Calculated properties

- ZrAl2BaO6 (R32, no. 155): SevenNet-0+D3(BJ) (machine-learned potential) formation energy -2.99 eV per atom
- eta-AuSn4 (Ccce): LDA volume 24.6 Å³ per atom [experimental value: AuSn4 (Aea2): volume = 24.84 Å³/atom (diffraction)]
- TaRhSr4O8 (C2/m, no. 12): SevenNet-0 (machine-learned potential) lowest optical phonon at the zone centre (negative if imaginary) 61.72 cm⁻¹
- In3Ga5Se8, sheet: LDA (remark: doubtful) ionization potential 5.98 eV
- Ti2ZrWSi8 (Amm2, no. 38): PBEsol volume 14.5 Å³ per atom
- chromium(III) vanadate (Cmmm, no. 65): PBEsol lattice constant a 6.291 Å, lattice constant b 6.354 Å, lattice constant c 2.847 Å, density 4.871 g/cm³, mean distance to the nearest neighbour 1.896 Å
- CuCdO2 (P3m1, no. 156): PBEsol density of states within about 0.2 eV of the Fermi level 0.810 states/eV per atom, mean Fermi velocity 1.731 10⁵ m/s
- SnGeO4 (Pmn21, no. 31), +1.12% shear deformation between [001] and [100]: PET-OMAD-S (machine-learned potential) energy relative to the unstrained cell 0.413 meV/atom, shear stress 1.091 GPa
- GaSe, sheet, +1.5% uniaxial strain along a shortest lattice vector: r2SCAN mean electron effective mass 0.16 electron masses
- AlLuSc2O6 (P-6m2, no. 187), -1.5% strain applied along the [0001] axis: PET-OMat-S (machine-learned potential) energy relative to the unstrained cell 1.723 meV/atom, uniaxial stress, positive in tension -3.018 GPa
- CdAsTe3 (C2/m, no. 12), under biaxial strain of -1% in the (001) plane: PBE+D3(BJ) longest distance from As to its first shell of neighbours 2.569 Å, strain normal to the (001) plane 0.549 %
- Hf3Si2 (P63/mmc, no. 194): r2SCAN+SOC (remark: doubtful: it includes the strain energy of another functional's geometry) formation energy -0.14 eV per atom